formula	space group	case	method	remark	result	expt.
monoclinic ZrTi2Nb6	C2/m, monoclinic	(110) surface, 8.3 Å thick film	PBEsol	-	electronic density of states near the Fermi level (within about 0.2 eV) 1.246 states/eV per atom	-
1T-VBr2	-	-	PET-OMat-S+D3(BJ) (machine-learned potential)	not the ground state	volume 24.7 Å3/atom	-
Mo4Cr5	I4/mmm	neutral Cr vacancy (14-fold site), 27-atom cell	HSE06	-	electronic density of states near the Fermi level (within about 0.4 eV) 0.524 states/eV per atom	-
tetragonal Hf5CoZn4	P4/mmm, tetragonal	(110) surface, 9.1 Å thick film	HSE06	doubtful: it includes the strain energy of another functional's geometry	specific surface energy 1.83 J/m2	-
SnSSe	-	2D slab	HSE06	-	unit-cell parameter a 3.744 Å; length of lattice vector b 6.471 Å; thickness between the outermost atoms 3.191 Å	-
tetragonal V2Ir3Zn	P4/mmm, tetragonal	-	PET-OMat-S (machine-learned potential)	-	C44 110.7 GPa; Poisson's ratio ν_H in the Hill approximation 0.307; longitudinal wave velocity of the polycrystalline aggregate 4.934 km/s; transverse sound velocity v_t of the polycrystalline aggregate 2.603 km/s; θ_D^el 359.1 K	-
monoclinic TiCoSi	P21/m, monoclinic	(010) surface, 3.6 Å thick film	PET-OMat-S (machine-learned potential)	-	specific surface energy 2.24 J/m2	-
Pb2SSe	P4/nmm	neutral Se-on-Pb antisite (next to 5 S and 1 Se), 32-atom cell	HSE06	-	computed largest eigenvalue gap in the neighborhood of the Fermi level 0.202 eV; computed energy gap between occupied and unoccupied states 0.000 eV	undoped PbS0.5Se0.5 (alloy, Fm-3m): band gap 0.33 eV (300 K)
hexagonal TiCo6Si6	P6/mmm, hexagonal	-	HSE06	-	electronic density of states near the Fermi level (within about 0.4 eV) 0.240 states/eV per atom; DOS spin polarization near E_F -1.83 %; maximum local spin moment 0.709 μB	-
In2Si2O7	C2/m	-	HSE06	-	computed largest eigenvalue gap in the neighborhood of the Fermi level 4.745 eV; computed energy gap between occupied and unoccupied states 4.745 eV	-
monoclinic InSeS	P21/c, monoclinic	Ga-on-In substitution, 1 in every 8 substituted	r2SCAN+D3(BJ)	-	ΔE_sub 0.17 eV	-
trigonal Ga3Al5N7P	P3m1, trigonal	Cd-on-Al substitution (site 1 of 5), 1 in every 15 substituted	r2SCAN	-	unit-cell parameter a 3.220 Å; unit-cell parameter c 21.25 Å; ⟨d⟩ from the doped site to its 4 NNs 2.230 Å; volumetric strain based on volume per atom 1.593 %	-
hexagonal InLaGa	P-62m, hexagonal	-	PET-OMAD-S (machine-learned potential)	-	E_form -0.58 eV atom⁻¹	-
tetragonal antiperovskite Li2HOCl	-	-	rVV10	doubtful	m_h* (harmonic average over directions) 1.605 m0	-
orthorhombic Ti2VSi3	Amm2, orthorhombic	(010) surface, 3.7 Å thick film	HSE06	-	electron work function 4.65 eV	-
monoclinic FeTa2S6	Cm, monoclinic	-	r2SCAN+D3(BJ)	-	volume 18.2 Å3/atom	-